PBE+D3 gives SbCl5 (P6_3/mmc, No. 194) a volume of 31.7 Å³/atom. Measurements on it find a volume of 31.50 Å³/atom (diffraction).
r²SCANh predicts that ScWO4 (P-1, No. 2) has a volume of 11.4 Å³/atom.
r²SCAN+rVV10 gives CdTl2SnPo4 (I-42m, No. 121) a volume of 34.3 Å³/atom.
PBE gives CsBaTaTe4 (P2_1/m, No. 11) a volume of 44.9 Å³/atom.
r²SCAN gives GdTi2B6 (P6/mmm, No. 191) a volume of 9.7 Å³/atom.
r²SCAN gives PdTh2O5 (C2/m) a volume of 14.3 Å³/atom.
r²SCAN gives ZrSe2S (P2_1/m, No. 11) a volume of 23.9 Å³/atom.
r²SCAN gives Th13Co8Au6Sn13 (R3, No. 146) a volume of 24.6 Å³/atom.
r²SCAN+U predicts that LiCo(SO4)2 (P-4) has a volume of 14.6 Å³/atom.
r²SCAN gives Re2RuB2 (P6_3/mmc, No. 194) a volume of 11.1 Å³/atom.
r²SCAN+U gives FeB2O4 (I-42d, No. 122) a volume of 9.4 Å³/atom.
r²SCAN gives KZn2(BO3)Cl2 (R32, No. 155) a volume of 20.7 Å³/atom.
r²SCAN+rVV10 gives MnFeO3(OH) (C2/m, No. 12) a volume of 8.4 Å³/atom.
r²SCAN gives ZrB6 (Pm-3m) (no spin) a volume of 9.4 Å³/atom.
r²SCAN predicts that SrCdBiSb (Pnma, No. 62) has a volume of 31.2 Å³/atom.
r²SCAN+rVV10 predicts that Li5BO4 (I4_1md, No. 109) has a volume of 8.4 Å³/atom.